Computed values

Crystal, Space group, Functional, Remark, Result, experiment
wurtzite CuI, P63mc, PBE, without LO-TO splitting, maximum zone-center phonon frequency (no LO-TO splitting) 137 cm-1, "CuI (zinc blende (gamma), F-43m): highest zone-centre phonon 133.3 cm⁻¹ (single crystal, 10 K, first-order Raman scattering)"
BiGaO4, P3121, SevenNet-l3i5 (machine-learned potential), -, "second-order elastic constant C44 5.85 GPa; Hill-averaged Poisson ratio 0.375; speed of sound (longitudinal, polycrystalline) 2.001 km s⁻¹; aggregate shear-wave velocity VS 0.896 km s⁻¹; Debye characteristic temperature from elastic data 116.8 K", -